Simulation summary

Compound	Symmetry	Case	Functional	Remark	Computed smallest direct gap [eV]	experiment
Zn2SSe	R3m	-	r2SCAN+D4	-	2.059	-
monoclinic NaOH	P21/m	+2.25% biaxial strain in the (010) plane, other dimensions held	HSE06@PBE	-	4.657	-
CdZn4STe4	Imm2, No. 44	-	PBE+D3(BJ)	-	0.911	-
Ba2ZrTiO6	Fm-3m	+1% biaxial strain in the (001) plane	DFT-PBE	-	2.356	-
Sn2AlTaO6	P4/mmm, No. 123	-	HSE06@PBE	-	2.221	-
cubic NaAsF6	Fm-3m	on the lattice of NaPF6	PBE0@PBE	-	8.743	-
B6N5P	Cm, No. 8	under biaxial strain of +2% in the (010) plane, other dimensions fixed	AM05	-	1.923	-
Mg2Hg2SeTe3	Fmm2, No. 42	-	DFT-PBE	-	0.672	-
PbAl2ZrO6	P4/mmm, No. 123	-	HSE06@PBE	-	4.078	-
Cu2O	Pn-3m, No. 224	-	DFT (LDA)	-	0.722	band gap 2.1 eV (direct)
GeSiO4	P21/c, No. 14	under uniaxial strain of +2.25% in the [001] direction	PBE+D3	-	2.886	-
Sr2LaNbO6	Pmm2, No. 25	-	DFT (LDA)	-	2.559	-
MgCdS2	R3m, No. 160	under biaxial strain of -1% in the (0001) plane	HSE06@PBE	-	2.899	-
GeSi7C8	P3m1, No. 156	-	B3LYP	-	4.619	-
Pb2HfSnO6	P4mm	-	DFT-PBE	-	2.547	-
GaInN2	P3m1, No. 156	-	DFT-PBE	doubtful: the gap is so narrow that the bands may be crossed or inverted	0.112	In0.5Ga0.5N (alloy, wurtzite, P63mc): band gap 1.75 eV (film, 295 K, optical absorption)